crystal	space group	functional	remark	formation energy from the elements [eV/atom]	observed
hexagonal UO3	P6/mmm	r2SCAN	-	-3.18	UO3 (orthorhombic): formation enthalpy = -1223.8 kJ/mol (298 K)
trigonal Sn3Ti2SSe9	P3m1	TM	doubtful: it includes the strain energy of another functional's geometry	-0.73	-
rhombohedral Sb3AsP12	R3m	rev-vdW-DF2	-	0.15	-
tetragonal WNi4	I4/m	LDA	doubtful: it includes the strain energy of another functional's geometry	-0.15	-
orthorhombic V3Mn3Ge2	Pmm2	PBEsol	-	-0.35	-
Mn2B3	P63/mmc	HSE06	-	0.44	-
W2Au	I4/mmm	RPA@r2SCAN	-	0.45	-
tetragonal ordered Ge0.5Si2.5N4	I-4	PET-OMAD-S (machine-learned potential)	-	-1.00	-
hexagonal MoCo3	P-6m2	LDA	doubtful: it includes the strain energy of another functional's geometry	0.17	MoCo3 (P63/mmc): formation enthalpy = -21.2 kJ/mol (298 K, solid-electrolyte emf data)
tetragonal InRhCo2C	P4/mmm	mBEEF	doubtful: it includes the strain energy of another functional's geometry	0.05	-
tetragonal MgGa2Te4	I422	r2SCAN	-	-0.40	-
HfSn2S2Se4	P3m1	LAK	doubtful: it includes the strain energy of another functional's geometry	-0.79	-
tetragonal Pd5PbSb	P4/mmm	r2SCAN	-	-0.37	-
monoclinic Sr2AlNbO6	C2/m	LDA	doubtful: it includes the strain energy of another functional's geometry	-3.43	-
orthorhombic Zr3SiO	Cmcm	PBEsol	-	-1.63	-
Ti4B3C	Pm-3m	PET-OMAD-S (machine-learned potential)	-	-0.45	-